Simulation summary

We ran revPBE+D3(BJ) on SrAl4 in #139 and found that its volume is 21.0 A^3/atom.
We ran PBE+D3(BJ) on InS (indium(II) sulfide) in #160 (cell parameters taken from InSe) and found that its mean NN distance is 2.583 angstrom and its mean bond length between the S site and its 3 nearest neighbours is 2.583 angstrom.
We ran DFT (PBEsol) on NiPd2Zn in #123 and found that its near-Fermi-level density of states (DOS, window half-width ≈ 0.2 eV) is 0.794 states/eV per atom, its mean Fermi speed is 2.771 10⁵ m/s, its Hill shear modulus is 47.94 GPa, its isotropic Young's modulus in the Voigt–Reuss–Hill (VRH) scheme is 132.4 GPa, its C11 is 308.1 GPa and its C12 is 70.66 GPa.
We ran DFT (PBEsol) on Zn8S7Se in P3m1 (at 20 GPa) (remark: doubtful) and found that its CBM effective mass is 0.20 mₑ.
When VWN2 in Imm2 (-3% uniaxial strain along [100], other dimensions held) is calculated with DFT (PBE), the near-Fermi-level density of states (DOS, window half-width ≈ 0.2 eV) is 0.495 states/eV per atom, the mean Fermi speed is 4.183 10⁵ m/s, the strain energy is 19.50 meV per atom and the axial stress under uniaxial loading (tensile positive) is -22.45 GPa.
When Ca2MgPbGe2 in #115 ((110)-plane biaxial strain: +1.2%) is calculated with MACE-MPA-0 (machine-learned potential), the strain energy is 1.914 meV per atom and the mean in-plane normal stress in the tension-positive convention is 0.880 GPa.
We ran r2SCAN meta-GGA on HfZr2TiO8 in #21 (C222 ordered phase, 100% dissimilar pairs) and found that its lattice parameter a is 5.574 angstrom, its b-axis lattice constant is 10.42 angstrom, its length of lattice vector c is 5.580 angstrom, its volumetric mass density is 5.503 g/cm3 and its mean NN distance is 2.012 angstrom.
When Sn2SSe3 in #164 (P = 1.5 GPa) is calculated with PBE+D3(BJ), the m_h* (harmonic average over directions) is 0.494 mₑ.
When 4H-germanium is calculated with DFT (PBEsol), the lattice parameter a is 4.007 angstrom, the length of lattice vector c is 13.13 angstrom, the volumetric mass density is 5.287 g/cm3, the mean NN distance is 2.452 angstrom, the minimum first-shell distance around Ge is 2.448 angstrom and the largest Ge–ligand distance in the first coordination shell is 2.472 angstrom. In the lab, Ge (P63/mmc) shows a = 3.99, c = 13.107 Å (4-layer polytype, powder X-ray diffraction refinement). In the lab, Ge (diamond, Fd-3m) shows a density of 5.35 g/cm³ (293 K).
We ran DFT (PBE) on NbMoS3Se in #156 (P = 6 GPa) and found that its calculated VBM–CBM gap is 0.00 eV.
When Ge3Si3N8 in #146 ((0001)-plane biaxial strain: +1.5%) is calculated with DFT-LDA, the volume is 10.4 A^3/atom.
When In2TeN in #166 is calculated with SevenNet-0 (machine-learned potential), the formation energy per atom is 0.28 eV/atom.
When WPb2 in #180 is calculated with r2SCAN meta-GGA (remark: without LO-TO splitting), the ω_max(Γ) is 154 cm^-1.
When a sheet of Pb2Sn2I7Br (+1% biaxial strain in its plane) is calculated with DFT (PBE) (remark: doubtful), the electron affinity χ is 4.12 eV.
We ran vdW-DF-cx on MgLu2In in #225 and found that its near-Fermi-level density of states (DOS, window half-width ≈ 0.2 eV) is 0.680 states/eV per atom and its mean Fermi speed is 3.622 10⁵ m/s.
When tetragonal strontium titanium oxide in #140 is calculated with PBE0, the calculated direct band gap is 4.067 eV. In the lab, it shows a band gap of 3.2 eV (single crystal, 4.2 K, spectroscopic ellipsometry).